Formula, Space group, System, Functional, Remark, Result, experiment
tetragonal Al2GaInN4, P-4m2, -, PBE, -, calculated smallest direct gap 1.624 eV, -
LaSe, Fm-3m, on the lattice of LaS, SevenNet-l3i5 (machine-learned potential), -, shear modulus (Hill average) 34.00 GPa; Young's modulus (Hill average) 92.54 GPa; elastic constant C11 268.4 GPa; elastic constant C12 31.91 GPa; elastic constant C44 9.49 GPa; Poisson's ratio (Hill average) 0.361, -
orthorhombic NiFeB2, Pmc2_1, -, MACE-MPA-0 (machine-learned potential), -, formation energy -0.27 eV per atom, -
monoclinic VPO5, C2/m, applied [010]–[100] shear of +4.5%, GLLB-SC, -, calculated band gap 3.29 eV, -
Sc2Al2C2Ge, R3m, -, SevenNet-0 (machine-learned potential), -, formation energy -0.12 eV per atom, -
rhombohedral Sn2CuAu, R3, under biaxial strain of -1% in the (0001) plane, PET-OMAD-S (machine-learned potential), -, volume 20.2 Å³ per atom, -
trigonal Ag3ClBr2, P-3m1, -, r²SCAN, -, electron effective mass 0.24 electron masses, -
cinnabar-type CdTe, P3_121, under biaxial strain of -1.5% in the (0001) plane, PBE, -, lattice constant a 4.530 Å; lattice constant c 10.61 Å; density 6.338 g/cm³; mean distance to the nearest neighbour 2.870 Å; shortest distance from Te to its first shell of neighbours 2.870 Å; longest distance from Te to its first shell of neighbours 2.879 Å, unstrained CdTe (F-43m): density 5.85 g/cm³ (300 K)
MoWSe4, -, "isolated sheet, +1.5% in-plane uniaxial strain perpendicular to the shortest lattice vector, other dimensions fixed", HSE06@PBE, -, ionization energy 5.36 eV, -
trigonal AlSc5In2N8, P3m1, -, PW91, doubtful: it includes the strain energy of another functional's geometry, formation energy -1.20 eV per atom, -
orthorhombic Mo2WSi6, C222, -, r²SCAN, -, formation energy -0.37 eV per atom, -
Al6Se7, P21/m, -, r²SCAN, -, volume 21.5 Å³ per atom, -
NbTaS4, -, isolated sheet, BLYP, -, work function 5.70 eV, -
monoclinic NiCoGeSi, Pm, -, LDA (VWN), -, calculated band gap 0.00 eV, -
tetragonal GaLaSrO4, I4mm, under biaxial strain of -1% in the (100) plane, PBEsol, -, calculated band gap 3.24 eV, -
rhombohedral ReMoS4, R3m, under 4.5 GPa pressure, PBE+D3(BJ), -, lattice constant a 3.101 Å; lattice constant c 34.43 Å; density 7.132 g/cm³; mean distance to the nearest neighbour 2.385 Å; shortest distance from S to its first shell of neighbours 2.377 Å; longest distance from S to its first shell of neighbours 2.403 Å, -
orthorhombic Nb2TiN3, Immm, uniaxial [001] strain of -1%, MACE-MPA-0 (machine-learned potential), -, volume 10.5 Å³ per atom, -
Ti2Mo2CN, I-4m2, at 12 GPa, r²SCAN, -, density of states within about 0.2 eV of the Fermi level 0.735 states/eV per atom, -
cubic Fe3O4, F-43m, -, PBEsol, -, volume 10.3 Å³ per atom, volume 10.56 Å³/atom (diffraction)
cubic Sc4CN3, Pm-3m, -, PET-MAD-S 1.6 (machine-learned potential), -, bulk modulus 182 GPa, -
tetragonal AlCo2W, P4/mmm, at the lattice parameters of NbCo2Al, PBE, -, mean distance to the nearest neighbour 2.536 Å; mean distance from the W site to its 12 nearest neighbours 2.701 Å, -
rhombohedral HfSiC2, R3m, applied [11-20]–[1-100] shear of +1.12%, HSE06@PBE, -, calculated band gap 2.04 eV, -
L12 Ag3Mg, -, -, PBEsol, -, formation energy -0.17 eV per atom, -
HfZrTi2Se8, C222, -2.25% biaxial strain in the (010) plane, PET-OMat-S+D3(BJ) (machine-learned potential), -, volume 22.6 Å³ per atom, -
Sr2ZrTiO6, Fm-3m, -1% biaxial strain in the (111) plane, PET-OMat-S+D3(BJ) (machine-learned potential), -, "energy relative to the unstrained cell 2.467 meV/atom; mean in-plane stress, positive in tension -3.058 GPa", -
orthorhombic VCuNaO4, Cmcm, -, rev-vdW-DF2, doubtful: it includes the strain energy of another functional's geometry, formation energy -1.87 eV per atom, -
orthorhombic La4N2Te3, Pnnm, -, HSE06, -, calculated smallest direct gap 1.302 eV, -
tetragonal VF2Cl, P4/mmm, -, PBE, -, volume 18.1 Å³ per atom, -
hexagonal MoWS4, P-6m2, under biaxial strain of +4.5% in the (0001) plane, PBE+D3(BJ), -, lattice constant a 3.293 Å; lattice constant c 11.93 Å; density 6.048 g/cm³; mean distance to the nearest neighbour 2.436 Å; shortest distance from Mo to its first shell of neighbours 2.434 Å; longest distance from Mo to its first shell of neighbours 2.434 Å, -
1T-HfSe2, P-3m1, -, SevenNet-l3i5+D3(BJ) (machine-learned potential), -, volume 24.5 Å³ per atom, -
tetragonal Ge2SnTiO6, P4/mmm, -, PBE, -, volume 12.6 Å³ per atom, -
Co2Ni2Al3, R-3m, -1.2% biaxial strain in the (0001) plane, PBEsol, doubtful, magnetic moment 0.41 μB per atom, -